crystal  space group  system  method  volume [Å³/atom]  measured
Hf3Ti4N7  R-3m  at 16 GPa  PET-OMAD-S (machine-learned potential)  10  -
Hf2Co21B6  Fm-3m  -  PBE  10  -
B1 yttrium monoantimonide  -  -  PBE  30  volume 29.28 Å³/atom (diffraction)
PdRu4Si  P-6m2  -  PBE  14  -
MgCd2S3  Pmn21  -  LDA  23  -
mixed-valence perovskite AuCsI3  -  -  PBE  45  volume 41.49 Å³/atom (297 K, diffraction)
Ag2PbP2O7  P-1  -3% uniaxial strain along [100]  SevenNet-l3i5 (machine-learned potential)  15  unstrained Ag2PbP2O7 (P-1): volume 14.17 Å³/atom (diffraction)
Hf2Se8SnZr  I-42m  -  PET-MAD-S 1.6 (machine-learned potential)  24  -